Simulation summary

Ca1 O2 (C2/c, No. 15), ε_[010] = +1%, uniaxial
functional: WC
calculated minimum direct band gap: 3.104 eV

Cu1 Mg1 Y2 (P4/mmm, No. 123), lattice parameters set to MgY2Ag values
functional: LDA+SOC
electronic DOS in a window of about ±0.2 eV centered on the Fermi energy: 1.185 states/eV per atom
average Fermi velocity: 2.418 10⁵ m/s

Na1 S1 (P-6m2, No. 187)
functional: HSE06
calculated bandgap: 1.93 eV

Hg1 O6 Zn5 (C2/m, No. 12)
functional: r2SCAN+D3(BJ)-ATM
remark: doubtful: the gap is so narrow that the bands may be inverted
effective mass of electrons: 0.17 m_0

Mo2 P4 Ta1 W1 (Fmm2, No. 42)
functional: MS0
enthalpy of formation: -0.54 eV/atom

Be1 S4 Zn3 (P-43m, No. 215)
functional: AM05+U
hole conductivity effective mass (directional harmonic mean): 0.472 m_0

Pt (I4/mmm, No. 139)
functional: WC
electronic DOS in a window of about ±0.2 eV centered on the Fermi energy: 1.129 states/eV per atom
average Fermi velocity: 6.552 10⁵ m/s

Cd2 Hg1 Mg1 S4 (Pm, No. 6), ε_[001] = -1.2%, uniaxial
functional: PBEsol
volume: 24.2 A^3/atom

C1 O2 (P42/mnm, No. 136)
functional: PET-MAD-S 1.6+D3(BJ) (machine-learned potential)
volume: 14.2 A^3/atom
experimental value: C1 O2 (Pa-3): volume 14.82 Å³/atom (150 K, diffraction)

B1 In1 N4 Sc2 (Pm, No. 6)
functional: r2SCAN
effective mass of electrons: 0.21 m_0

AlGeP (Cm)
functional: DSH+SOC
calculated bandgap: 1.17 eV

Mg3Zn4S7 (R3m)
functional: TASK
effective mass of electrons: 0.28 m_0